First-principles data

Sc3GaAlN5 [Cm] was studied in GGA-PBEsol, where its formation energy equals -1.47 eV/atom. Within GGA-PBE, Cs2WI6 [#225] is found to have a formation energy of -0.90 eV/atom. InGa3As2Sb2 [Pm] (-2% biaxial strain in the (001) plane) was studied in PET-OMat-S (machine-learned potential), where its energy relative to the unstrained cell equals 7.314 meV/atom and its mean in-plane stress, positive in tension equals -2.077 GPa. Within r²SCAN, CsRe2P2 [#139] (in the CsMn2P2 lattice) is found to have a calculated band gap of 0.00 eV. wurtzite HgTe [#186] (in the CdTe lattice) was studied in LDA (remark: doubtful), where its elastic constant C44 equals 11.48 GPa, its Poisson's ratio (Hill average) equals 0.379, its longitudinal speed of sound in a polycrystal equals 2.877 km/s, its transverse speed of sound in a polycrystal equals 1.271 km/s and its elastic Debye temperature equals 133.0 K. When unstrained HgTe (F-43m) is measured, the Poisson's ratio is 0.344 (isotropic average of measured elastic constants), the longitudinal speed of sound is 2.76 km/s (298 K) and the Debye temperature is 141.5 K. hcp Co [P63/mmc] was studied in GGA-PBEsol, where its density of states within about 0.2 eV of the Fermi level equals 0.839 states/eV per atom, its mean Fermi velocity equals 3.784 10⁵ m/s, its spin polarisation near the Fermi level equals -61.18 % and its largest spin moment on one atom equals 1.572 μB. In experiments on it, the ordered moment is 1.71 μB (powder, for Co). Ga4PAs2Sb [I-42m] was studied in PET-OMAD-S (machine-learned potential) (remark: without LO-TO splitting), where its highest zone-center phonon equals 347 cm-1. Within GGA-PBEsol, Ni8Ge3Si5 [Cm] (-1.6% uniaxial strain along [010]) is found to have a density of states within about 0.4 eV of the Fermi level of 0.291 states/eV per atom, an energy relative to the unstrained cell of 1.144 meV/atom and a uniaxial stress, positive in tension of -1.546 GPa. Zn5S3Te2 [#160] (ε = -3% along [11-20], all other strain components zero) was studied in GGA-PBEsol, where its calculated band gap equals 0.00 eV. Within GGA-PBE, Hf2ZrGeO8 [P-4m2] is found to have a density of 8.041 g/cm³, a mean distance to the nearest neighbour of 2.014 Å, a lattice constant a of 3.541 Å, a lattice constant c of 10.69 Å and a mean distance from the Ge site to its 4 nearest neighbours of 1.979 Å. Within PET-MAD-S 1.6 (machine-learned potential), Sc2InN3 [P-3m1] (+2.4% biaxial strain in the (0001) plane, other dimensions held) (remark: without LO-TO splitting) is found to have a highest zone-center phonon of 609 cm-1. BaLa3As3S [#187] was studied in MACE-MPA-0 (machine-learned potential) (remark: doubtful: the cell is unstable against strain in DFT), where its elastic constant C11 equals 63.18 GPa, its elastic constant C12 equals 66.65 GPa, its elastic constant C13 equals 17.27 GPa, its elastic constant C33 equals 90.20 GPa and its elastic constant C44 equals 18.85 GPa. ZnCd5Te6 [P31m] (-1% biaxial strain in the (0001) plane) was studied in GGA-PBEsol, where its energy relative to the unstrained cell equals 1.640 meV/atom and its mean in-plane stress, positive in tension equals -0.790 GPa. Within GGA-PBE, In2Sc4GaN7 [Imm2] is found to have a calculated smallest direct gap of 1.145 eV. Within GGA-PBEsol, PtGe [#62] (in the NiGe lattice) is found to have a density of states within about 0.2 eV of the Fermi level of 0.199 states/eV per atom. Pb3ZrTi2O9 [Pm] (-0.5% uniaxial strain along [010]) was studied in MACE-MPA-0+D3(BJ) (machine-learned potential), where its energy relative to the unstrained cell equals 0.137 meV/atom and its uniaxial stress, positive in tension equals -0.640 GPa.